Computed values

HSE06 predicts that Na₂TiO₂S (C2/c) (remark: without LO-TO splitting) has a top optical phonon of 718 cm-1. r²SCAN+rVV10 predicts that SnP₂Se₆ (Fdd2) (remark: without LO-TO splitting) has a top optical phonon of 495 cm-1. r²SCAN+rVV10 gives LiBr₃·2H₂O (P1) (remark: without LO-TO splitting) a top optical phonon of 3710 cm-1. r2SCAN predicts that PbZnF₆ (R-3) (remark: without LO-TO splitting) has a top optical phonon of 544 cm-1. r2SCAN predicts that Ba₂BiScO₆ (Fm-3m) (remark: without LO-TO splitting) has a top optical phonon of 713 cm-1. r2SCAN gives alpha-PbO2-type magnesium fluoride (remark: without LO-TO splitting) a top optical phonon of 525 cm-1. Experimentally, MgF2 (P42/mnm) has a highest zone-centre phonon of 515 cm⁻¹ (polarized Raman scattering at room temperature). r2SCAN gives beryllium titanate (BeTiO₃) (R3c) (remark: without LO-TO splitting) a top optical phonon of 899 cm-1. r²SCAN+rVV10 predicts that germanium diiodide (GeI₂) (Pnma) (remark: without LO-TO splitting) has a top optical phonon of 172 cm-1. r2SCAN gives cubic magnesium hexafluorozirconate (remark: without LO-TO splitting) a top optical phonon of 656 cm-1. r2SCAN gives Ba₂Sr₂Ti₃GeO₁₂ (Pn-3m) (remark: without LO-TO splitting) a top optical phonon of 793 cm-1. r2SCAN gives CaBr₂Cl₄ (P2/m) (remark: without LO-TO splitting) a top optical phonon of 289 cm-1. r2SCAN predicts that RuSeS (P2₁3) (remark: without LO-TO splitting) has a top optical phonon of 368 cm-1. r²SCAN+rVV10 predicts that lutetium oxychloride (LuOCl) (R-3m) (remark: without LO-TO splitting) has a top optical phonon of 506 cm-1. r2SCAN predicts that TiGeO₄ (P2/c) (remark: without LO-TO splitting) has a top optical phonon of 808 cm-1. r²SCAN+rVV10 predicts that Zn₃BeTe₄ (I-42m) (remark: without LO-TO splitting) has a top optical phonon of 437 cm-1. r2SCAN predicts that SnSO4 (Pnma) (remark: without LO-TO splitting) has a top optical phonon of 1247 cm-1. r2SCAN gives AcNbO₄ (I4₁/a) (remark: without LO-TO splitting) a top optical phonon of 814 cm-1. r²SCAN+rVV10 gives ThOSe (P4/nmm) (remark: without LO-TO splitting) a top optical phonon of 450 cm-1. r2SCAN gives calcium iodate (Ca(IO₃)₂) (P2₁) (remark: without LO-TO splitting) a top optical phonon of 847 cm-1. r2SCAN predicts that Rb₄BaW₃O₁₂ (P6₃) (remark: without LO-TO splitting) has a top optical phonon of 945 cm-1. r²SCAN+rVV10 gives α-NaFeO2-type SrHfN₂ (remark: without LO-TO splitting) a top optical phonon of 620 cm-1. r2SCAN gives LuBeF₅ (P4/n) (remark: without LO-TO splitting) a top optical phonon of 816 cm-1. r2SCAN predicts that LuCuTeSe (P3m1) (remark: without LO-TO splitting) has a top optical phonon of 198 cm-1. HSE06 gives calcium azide (Ca(N₃)₂) (Fddd) (remark: without LO-TO splitting) a top optical phonon of 2229 cm-1. r2SCAN gives hafnium oxydifluoride (HfOF₂) (R-3m) (remark: without LO-TO splitting) a top optical phonon of 772 cm-1. r²SCAN+D4 predicts that 3R-zirconium dichloride (remark: without LO-TO splitting) has a top optical phonon of 342 cm-1. r²SCAN+rVV10 gives potassium trithiostannate (K₂SnS₃) (Cmc2₁) (remark: without LO-TO splitting) a top optical phonon of 383 cm-1. r²SCAN+rVV10 gives Sc₂SnSe₄ (Pnma) (remark: without LO-TO splitting) a top optical phonon of 292 cm-1. HSE06 gives Sc(CN₂)F (C2/c) (remark: without LO-TO splitting) a top optical phonon of 2090 cm-1. r²SCAN+rVV10 predicts that Te₃O₅F₂ (P2₁) (remark: without LO-TO splitting) has a top optical phonon of 803 cm-1. r²SCAN+rVV10 predicts that Pb₂TeSe (R-3m) (remark: without LO-TO splitting) has a top optical phonon of 126 cm-1. r2SCAN gives rubidium tribromide (RbBr₃) (I4/mcm) (remark: without LO-TO splitting) a top optical phonon of 199 cm-1.